cubic Rb2KGaF6 by r²SCAN => formation energy -3.07 eV atom⁻¹
Heusler YAu2In by r²SCAN => formation energy -0.77 eV atom⁻¹
ordered Mg0.5Zn0.5SiP2 (space group C2, no. 5) by r²SCAN => formation energy -0.45 eV atom⁻¹
Zr2Ga (space group I4/mcm, no. 140) by PBE => formation energy -0.47 eV atom⁻¹; vs lab value: formation enthalpy = -160.2 kJ/mol (powder, high-temperature direct synthesis calorimetry)
Zr2Ni2InSb (space group P-4m2, no. 115) by PBE => formation energy -0.63 eV atom⁻¹
SrPtSi (space group P21/c, no. 14) by r²SCAN => formation energy -1.01 eV atom⁻¹
SrFe2N3 (space group P21/c) by r²SCAN => formation energy -0.32 eV atom⁻¹
Al3CrO6 (space group R3, no. 146) by r²SCANh => formation energy -3.12 eV atom⁻¹
TiMo (space group Pm-3m) by r²SCAN => formation energy 0.00 eV atom⁻¹
Mn4Al5Cr3O16 (space group P2, no. 3) by r²SCAN+U => formation energy -2.77 eV atom⁻¹
RbMgBe3F9 (space group R3, no. 146) by r²SCAN => formation energy -3.55 eV atom⁻¹
alpha-MgH2 by r²SCAN => formation energy -0.27 eV atom⁻¹; vs lab value: formation enthalpy = -75.3 kJ/mol, or -0.26 eV/atom (rutile)
V4Co4Ge5 (space group P-43m, no. 215) by r²SCAN => formation energy -0.07 eV atom⁻¹
ThAl2 (space group Fd-3m) by r²SCAN => formation energy -0.44 eV atom⁻¹; vs lab value: ThAl2 (P6/mmm): formation enthalpy = -140 kJ/mol (298 K, direct synthesis calorimetry)
CsBaPS4 (space group Pnma, no. 62) by HSEsol => formation energy -1.38 eV atom⁻¹
SrInAlSe4 (space group Ama2, no. 40) by r²SCAN+rVV10 => formation energy -1.33 eV atom⁻¹
orthorhombic LiCuVO4 by r²SCAN => formation energy -2.03 eV atom⁻¹
K4(CO3)(O2) (space group Cm, no. 8) by r²SCAN => formation energy -1.58 eV atom⁻¹
Ni3PbBiS2 (space group R-3m, no. 166) by r²SCAN => formation energy -0.33 eV atom⁻¹
ZrReP (space group P-62m, no. 189) by r²SCAN => formation energy -0.95 eV atom⁻¹
Li2Co3F12 (space group P1, no. 1) by r²SCAN+U => formation energy -2.26 eV atom⁻¹
NiPtCl6 (space group R-3) by r²SCAN+U => formation energy -0.67 eV atom⁻¹
PdTe2I6 (space group P-1) by r²SCAN+rVV10 => formation energy -0.17 eV atom⁻¹
KLaF4 (space group I41/amd, no. 141) by PBE => formation energy -3.71 eV atom⁻¹
Si2P2Se (space group Cc, no. 9) by r²SCAN => formation energy -0.25 eV atom⁻¹
rock-salt ScAs (space group Fm-3m, no. 225) by PBE => formation energy -1.38 eV atom⁻¹; vs lab value: formation enthalpy = -268 kJ/mol (298 K)
(N3S4)(HSO4) (space group P1) by r²SCAN+D4 => formation energy -0.33 eV atom⁻¹
Li2ZnGeO4 (space group Pc) by HSE06 => formation energy -1.95 eV atom⁻¹
ScOBr (space group Pmmn, no. 59) by rev-vdW-DF2 => formation energy -2.90 eV atom⁻¹
LaRh4Si4 (space group I422, no. 97) by r²SCAN => formation energy -0.79 eV atom⁻¹
LaTeI (space group Pnma) by PBE => formation energy -1.49 eV atom⁻¹
GeF2 (space group P21/c, no. 14) by r²SCAN+rVV10 => formation energy -2.11 eV atom⁻¹; vs lab value: GeF2 (P212121): formation enthalpy = -157.35 kcal/mol (298 K)